First-principles data

Q: What does TASK give for barium tin telluride (Ba2SnTe3) in C2/c (under 1.5 GPa pressure)?
A: The calculated bandgap is 2.38 eV.

Experimentally, N2 (Pa-3) has an optical gap of 8.5 eV (film, 6 K, VUV absorption).
Q: What does MS1 give for nitrogen in C222_1 (under 1.5 GPa pressure)?
A: The calculated bandgap is 7.76 eV.

Task: estimate the HSE06 result for Zn6NSbBi2 in Fm-3m.
Answer: calculated bandgap 0.00 eV

Q: What does optB88-vdW give for Hf2S2SeTe in P2_1/m?
A: The calculated bandgap is 0.00 eV.

Task: estimate the evGW0@PBEsol result for CoAsO4 in P2/m.
Answer: calculated bandgap 3.02 eV

Task: estimate the LDA result for NaRuFeP2 in I-4m2.
Answer: calculated bandgap 0.00 eV

Q: What does LDA give for Ni3Co2 intermetallic in C2/c?
A: The calculated bandgap is 0.00 eV.

Q: What does TPSSh give for potassium thallium indium antimonide (K2TlInSb2) in Cm (at the lattice parameters of K2AlInSb2)?
A: The calculated bandgap is 0.57 eV.

Q: What does TASK give for magnesium orthotitanate in Imma ((010) plane strained biaxially by -2.4%)?
A: The calculated bandgap is 4.29 eV.

Task: estimate the r2SCAN-L result for cobalt scandium oxide (Co2ScO6) in P-31m.
Answer: calculated bandgap 0.00 eV

Task: estimate the HSE06 result for Hg3STe2 in Imm2 (at the lattice parameters of Cd3STe2).
Answer: calculated bandgap 0.00 eV

Experiment gives unstrained CdSnO3 (ilmenite, R-3) a band gap of 3.07 eV.
Task: estimate the GW (G0W0 from HSE06) result for ilmenite cadmium metastannate (uniaxially strained by -2.4% along [1-100]).
Answer: calculated bandgap 3.15 eV

Task: estimate the DD-r2SCANH result for CSe2 in P42/mnm.
Answer: calculated bandgap 4.61 eV

In the lab, unstrained SrTiO3 (perovskite, Pm-3m) shows a band gap of 3.27 eV.
Q: What does GW (G0W0 from r2SCAN) give for cubic strontium titanate ((111) plane strained biaxially by -1.2%)?
A: The calculated bandgap is 3.48 eV.

Task: estimate the HSE06 result for lithium lutetium nickel silicide (LiLuNiSi) in F-43m.
Answer: calculated bandgap 0.82 eV

Task: estimate the TASK result for Sn2Pb3Se2Te3 in C2/m.
Answer: calculated bandgap 0.66 eV

Q: What does GW (G0W0 from r2SCAN) give for C10H8N2S2 in P2_1/c (under 4 GPa pressure)?
A: The calculated bandgap is 4.07 eV.

Q: What does HSE06+D3(BJ) give for P2Te3 in C2/m (remark: doubtful)?
A: The calculated bandgap is 0.24 eV.

Q: What does HISS give for Nb7Ru intermetallic in Im-3m (uniaxial strain ∥ [001]: +4.5%, transverse dimensions constant)?
A: The calculated bandgap is 0.00 eV.

Task: estimate the r²SCAN result for LaAg5Se4 in C2/m (+1.6% biaxial strain in the (100) plane) (remark: doubtful: the gap is so narrow that the bands may be crossed or inverted).
Answer: calculated bandgap 0.11 eV

In experiments on unstrained SiC (phase not stated), the band gap is 3.26 eV.
Q: What does PBEsol give for silicon carbide in P-4m2 ((001) plane strained biaxially by -1%)?
A: The calculated bandgap is 0.00 eV.

Task: estimate the HSE06 result for Pd4YCaSi2P2 in P4mm (uniaxially strained by +3% along [110]).
Answer: calculated bandgap 0.00 eV

Task: estimate the optPBE-vdW result for cerium copper rhodium boride (Ce2CuRh5B2) in I4/mmm.
Answer: calculated bandgap 0.00 eV

In experiments on Cu3TaS4 (P-43m), the band gap is 2.83 eV (powder, optical spectroscopy).
Task: estimate the PBEsol result for sulvanite-type copper tantalum sulfide in P-43m.
Answer: calculated bandgap 1.87 eV

Task: estimate the PBEsol+DMFT result for MgMnCu4Zn2 intermetallic in P4/mmm ((100) plane strained biaxially by +1.5%).
Answer: calculated bandgap 0.00 eV

Q: What does B1WC give for PdS2Br6 in P-1 (under 2 GPa pressure)?
A: The calculated bandgap is 1.87 eV.

Q: What does r²SCAN give for tungsten tantalum selenide (WTa2Se6) in P-6m2?
A: The calculated bandgap is 0.00 eV.

Task: estimate the BEEF-vdW result for Fe2Ni5Pd5 in Pmm2 (Pmm2 order with 38% unlike pairs).
Answer: calculated bandgap 0.00 eV

Q: What does BEEF-vdW give for WZnGa2 intermetallic in I-4m2?
A: The calculated bandgap is 0.00 eV.

Task: estimate the N12-SX result for LaIr3Ni2 intermetallic in P6/mmm.
Answer: calculated bandgap 0.00 eV

Q: What does r²SCAN give for Sr4SO3 in P-43m?
A: The calculated bandgap is 2.79 eV.

Q: What does r²SCAN give for radium iridium platinum oxide (RaIrPtO6) in P312 (remark: doubtful: so small a gap may close between the k-points)?
A: The calculated bandgap is 0.03 eV.